Computed values

Within AM05, Co₃Mn [P6₃/mmc] is found to have a DOS within ~0.2 eV of EF of 1.666 states/eV per atom, a spin polarization near EF of 35.22 % and a largest atomic spin magnetic moment of 0.576 μB. Experimentally, Co0.75Mn0.25 (alloy, Fm-3m) has an ordered moment of 0.6 μB (for Co, average moment). Within r²SCAN+rVV10, NiCo₅ [Cmmm] (uniaxially strained by -0.8% along [100]) is found to have a DOS within ~0.2 eV of EF of 0.862 states/eV per atom, a spin polarization near EF of -69.30 %, a largest atomic spin magnetic moment of 1.964 μB, a strain-induced change in total energy of 0.184 meV atom⁻¹ and a σ_uniaxial (tensile > 0) of -1.016 GPa. Within r2SCAN, In₂NP [Cm] is found to have a heat of formation of -0.14 eV/atom. K3AsS4 [I-43m] was studied in HSE06, where its calculated band gap equals 3.33 eV. Within r2SCAN, Au₄HfScSi₂ [Amm2] is found to have a V/N of 17.4 Å^3/atom. Zr₆GeSb [Pm3̄] was studied in PBEsol, where its K0 equals 115 GPa. Within PBEsol+DMFT, Ti₅C₂N₃ [Immm] ((001)-plane biaxial strain: -1.5%) is found to have a maximum PM-phase persistent d-shell moment of 0.090 μB, a max. d-shell μ_inst of 1.476 μB and a mass enhancement m*/m of 1.136. WTi₈ [I4/mmm] was studied in r2SCAN, where its V/N equals 17.0 Å^3/atom. SnCuNi₂ [Pmmn] was studied in PET-OMat-S (machine-learned potential), where its lowest ω_opt(Γ) (< 0 if imaginary) equals 74.13 1/cm. Within PBEsol, ZrCr₄Se₈ [P3̄m1] (FM state) is found to have a lattice parameter a of 7.095 Å, a c lattice constant of 5.792 Å, a D_calc of 6.122 g cm⁻³ and a mean NN distance of 2.513 Å. Within r²SCAN+SOC, V2WSi6 [C222] is found to have a DOS within ~0.2 eV of EF of 0.420 states/eV per atom. Br [Cmce] was studied in r²SCAN+D3(BJ), where its calculated band gap equals 1.66 eV. Co₂MnGe [Fm3̄m] ((001)-plane biaxial strain: -0.8%) was studied in PBEsol, where its V/N equals 11.2 Å^3/atom. AlCu₄Pt₂ [R3m] was studied in r2SCAN, where its heat of formation equals -0.14 eV/atom. Within PBEsol, CuFeBr2I2 [P1] (+2% biaxial strain in the (010) plane, other dimensions held) is found to have an effective mass of electrons of 3.24 mₑ. Bi₂MgO₆ [P4₂/mnm] (uniaxially strained by -1.5% along [110]) was studied in HSE06, where its calculated band gap equals 1.07 eV. In the lab, Bi2MgO6 (P42/mnm) shows an optical gap of 1.8 eV (at an unstated temperature, on a degenerate n-type polycrystal). Pb₄CdSSe₄ [I4/m] was studied in PET-MAD-S 1.6 (machine-learned potential) (remark: without LO-TO splitting), where its highest phonon wavenumber at q = 0 (without LO–TO splitting) equals 188 1/cm. Fe3NiSi4 [R3] (at 7.5 GPa) was studied in LAK, where its V/N equals 10.7 Å^3/atom. B₃N₂P [Fmm2] (pressure: 2 GPa) was studied in HSE06+D3(BJ), where its strong optical absorption onset E_onset at 10 μm⁻¹ equals 3.219 eV, its spectral reflectance at 589 nm equals 20.72 %, its RI at 589 nm equals 2.671, its extinction coefficient k at 589 nm equals 0.002, its RI at 193 nm equals 1.962 and its extinction coefficient k at 193 nm equals 0.933. Within PET-OMat-S (machine-learned potential), Ga4Al3N3As4 [Imm2] is found to have a V/N of 17.5 Å^3/atom. ReTaTe₄ [Pmma] was studied in rev-vdW-DF2, where its V/N equals 25.9 Å^3/atom. SnHf₄S₅Se₅ [P3m1] was studied in SevenNet-0+D3(BJ) (machine-learned potential), where its heat of formation equals -1.32 eV/atom. Within PBEsol, Pd₅MnAs [P4/mmm] (parallel spin configuration) is found to have a lattice parameter a of 3.932 Å, a c lattice constant of 6.854 Å, a D_calc of 10.37 g cm⁻³ and a mean NN distance of 2.554 Å. Within HSE06, Rh4CuAl5 [P4/mmm] (+2.4% biaxial strain in the (001) plane) is found to have a calculated band gap of 0.00 eV.